First-principles data

According to GGA-PBEsol, Ba3La (Fm-3m) has an average volume per atom of 49.5 Å³/atom.
According to r²SCAN, K2PbSb2 (Ibam) has an average volume per atom of 42.0 Å³/atom.
According to rVV10, Ge6SeS5 (Cm) (remark: doubtful: it relaxed to a cell whose proportions differ from the given one's by over 8%) has an average volume per atom of 23.2 Å³/atom.
At the DFT-LDA level, MoGaO4 (Cmmm) shows an average volume per atom of 10.2 Å³/atom.
At the HSE level, Ba2Zn2SiPb (P-6m2) shows an average volume per atom of 30.3 Å³/atom.
At the GGA-PBEsol level, cubic ZnO2 (+0.5% equibiaxial strain in (110)) shows an average volume per atom of 9.7 Å³/atom.
According to PET-OMAD-S (machine-learned potential), In2Al5P3As4 (R3m) has an average volume per atom of 23.2 Å³/atom.
According to r²SCAN, Ni2CuSn (I4/mmm) (+1% equibiaxial strain in (001)) has an average volume per atom of 13.0 Å³/atom. When unstrained Ni2CuSn (Fm-3m) is measured, the volume is 13.05 Å³/atom (diffraction).
At the optPBE-vdW level, PtNO2F6 (Cmmm) (pressurized to 4.5 GPa) shows an average volume per atom of 11.8 Å³/atom.
According to r2SCAN+D3(BJ), HfZr3Cl8 (R3m) has an average volume per atom of 21.3 Å³/atom.
At the PET-OMat-S (machine-learned potential) level, wurtzite MgSe (P63mc) (+1.5% equibiaxial strain in (11-20)) shows an average volume per atom of 27.4 Å³/atom.
According to SevenNet-0 (machine-learned potential), Nb4Ni4SiGe3 (I4mm) has an average volume per atom of 14.4 Å³/atom.